In experiments on TiBi12O20 (I23), a = 10.176 Å (γ, bcc sillenite). At the DFT (PBEsol) level, sillenite-type TiBi$_{12}$O$_{20}$ shows an a of 10.144 Å.

In the lab, Na2SO4 (Fddd) shows a = 5.86 Å (oF56, on the paper's own axes). At the DFT (PBE) level, thenardite (Na2SO4) (Fddd) shows an a of 5.947 Å, a cell parameter along the b axis of 9.976 Å and a c of 12.485 Å.

In experiments on Bi2Ca (Cmcm), a = 4.697, b = 17.069, c = 4.613 Å (diffraction, on the paper's own axes). At the r2SCAN+D4 level, Bi$_2$Ca (Cmcm) shows an a of 4.745 Å, a cell parameter along the b axis of 17.341 Å and a c of 4.506 Å.

When TbMnO3 (Pnma) is measured, a = 5.856, b = 7.401, c = 5.302 Å (diffraction, on the paper's own axes). According to PBE+D3, o-terbium manganite has an a of 5.876 Å, a cell parameter along the b axis of 7.351 Å and a c of 5.256 Å.

Measurements on In2BP3O12 (P63/m) find a = 8.17, c = 7.737 Å (293 K, diffraction). According to HSEsol, In$_2$BP$_3$O$_{12}$ (P6$_3$/m) has an a of 8.188 Å and a c of 7.752 Å.

As measured, PdTe2 (P-3m1) has a = 4.037, c = 5.132 Å (merenskyite). According to DFT (PBE), merenskyite (palladium ditelluride) has an a of 4.101 Å and a c of 5.205 Å.

According to BLYP, In2Te3 (Imm2) has an a of 4.601 Å, a cell parameter along the b axis of 13.903 Å and a c of 6.707 Å.

As measured, Ba3Dy2P4S16 (Pbcn) has a = 19.112, b = 10.265, c = 12.602 Å (293 K, diffraction, on the paper's own axes). According to PBE+D3, Ba3Dy2P4S16 (Pbcn) has an a of 18.951 Å, a cell parameter along the b axis of 10.191 Å and a c of 12.525 Å.

In the lab, SmRh2 (Fd-3m) shows a = 7.505 Å (diffraction). At the hybrid DFT (HSE06) level, SmRh2 (Fd-3m) shows an a of 7.528 Å.

When CuBr (F-43m) is measured, a = 5.68 Å (cubic). According to SCAN, gamma-CuBr (F-43m) has an a of 5.641 Å.

Experimentally, CdDyCsSe3 (Cmcm) has a = 4.242, b = 15.827, c = 11.083 Å (153 K, diffraction, on the paper's own axes). According to HSE06+D3, CdDyCsSe$_3$ (Cmcm) has an a of 4.186 Å, a cell parameter along the b axis of 15.535 Å and a c of 10.933 Å.

When SrSe (Fm-3m) is measured, a = 6.226 Å (B1). At the PBE0 level, rocksalt strontium selenide (Fm$\bar{3}$m) shows an a of 6.268 Å.

According to optB88-vdW, Sr2Si5N8 (Pmn21) has an a of 5.737 Å, a cell parameter along the b axis of 6.847 Å and a c of 9.387 Å.

Experiment gives LiVO2 (R-3m) a = 2.84, c = 14.7 Å (α-NaFeO2 type). At the BLYP level, layered LiVO2 (R-3m) shows an a of 2.911 Å and a c of 14.966 Å.

At the DFT (PBE) level, Pb$_2$Nb$_2$O$_{15}$Se$_4$ (C2/c) shows an a of 26.996 Å, a cell parameter along the b axis of 7.216 Å and a c of 7.842 Å.

Measurements on TlI (Pm-3m) find a = 4.2 Å (cP2). At the BEEF-vdW level, CsCl-type TlI (Pm-3m) shows an a of 4.357 Å.